{"compound": "NbP", "space_group": "I41md", "method": "PBEsol", "atomic volume [A^3/atom]": 15.5}
{"compound": "Fe3SO6", "space_group": "R3", "method": "rSCAN", "net magnetization [μB/atom]": 0.40}
{"compound": "LaYGa2O6", "space_group": "P-3m1", "method": "PBE", "lowest optical phonon frequency at Γ (imaginary shown as negative) [cm⁻¹]": 88.26, "ε_∞ (isotropic average)": 4.362, "long-wavelength index of refraction (isotropic average)": 2.089, "Δn (n_e − n_o)": -0.013}
{"compound": "wurtzite GaAs", "system": "+1.2% [0001] uniaxial strain", "method": "MS2", "remark": "without LO-TO splitting", "top zone-centre optical mode [cm⁻¹]": 273, "experimental value": "GaAs (P63mc): highest zone-centre phonon 267 cm⁻¹ (nanostructure, Raman scattering at room temperature)"}